Simulation summary

Task: estimate the LDA result for the (110) surface of Ni3Ga2Sb2 [C2/m] (3.6 Å film).
Answer: E_vac − E_F 4.56 eV

Task: estimate the PBEsol result for trigonal HgCd2S2Se(11-20) [P3m1] (4.2 Å slab).
Answer: theoretical lowest direct bandgap 1.692 eV

Task: estimate the PBE result for rhombohedral Mo2As2O(0001) [R-3m] (6.3 Å slab) (remark: doubtful: it includes the strain energy of another functional's geometry).
Answer: specific surface energy 0.60 J/m2

Task: estimate the PBE+D3(BJ) result for K2AgP [Cmcm].
Answer: theoretical E_g 1.21 eV

Task: estimate the HSEsol result for a neutral vacancy on the Ge sublattice (V_Ge) (site 2 of 3) in monoclinic SnGe3Si2N8 [Pm] (supercell of 28 atoms).
Answer: theoretical max. energy gap near E_F 1.046 eV, theoretical highest occupied to lowest unoccupied eigenvalue gap 0.000 eV, total magnetic moment per cell 4 Bohr magnetons and largest single-site spin moment (m_max) 0.665 Bohr magnetons

Q: What does PBEsol give for monoclinic Be2CdZnSe4 [Cm]?
A: The volume per atom is 20.6 Å3/atom.

Q: What does PBE+D3(BJ) give for HfTiMo2S4Te4 [P3m1]?
A: The theoretical E_g is 0.00 eV.

Q: What does HSE06 give for a 2D sheet of β-H2NiO2 (3 layers thick)?
A: The theoretical E_g is 3.11 eV.
In the lab, bulk H2NiO2 (P-3m1) shows a band gap of 3.5 eV (powder, UV-Vis diffuse reflectance edge).

Q: What does HSE06@PBE give for a 2D sheet of monoclinic SnPtS4 [P2/m] (2 layers thick)?
A: The E_vac − E_VBM is 6.69 eV.

Q: What does vdW-DF-cx give for tetragonal hafnium oxide(100) (9.0 Å slab)?
A: The E_vac − E_VBM is 5.00 eV.

Q: What does EAM (force field) give for monoclinic Fe2Ni3(100) [C2/m] (7.2 Å slab)?
A: The specific surface energy is 1.72 J/m2.

Task: estimate the PBE result for Sn4S5Te2Se [Cm].
Answer: volume per atom 27.6 Å3/atom

Task: estimate the r2SCAN+D3(BJ) result for monoclinic ZrTi3N4(010) [C2/m] (6.1 Å slab) (remark: doubtful: it includes the strain energy of another functional's geometry).
Answer: specific surface energy 3.39 J/m2

Task: estimate the LDA result for a 2D sheet of rhombohedral CaNiPI [R3m] (1 layer thick).
Answer: cleavage energy E_cl 0.18 J/m2

Q: What does PBE give for a neutral Li interstitial in K2BrCl [P4/mmm] (32-atom cell) (remark: doubtful: the moment doesn't fit the electron count, so bands are partly filled on this k-mesh)?
A: The theoretical max. energy gap near E_F is 4.648 eV and the theoretical highest occupied to lowest unoccupied eigenvalue gap is 0.000 eV.

Q: What does BLYP give for rock salt scandium bismuthide(001) [Fm-3m] (5.9 Å slab) (remark: doubtful)?
A: The electronic DOS in a window of about ±0.2 eV centered on the Fermi energy is 0.141 states/eV per atom.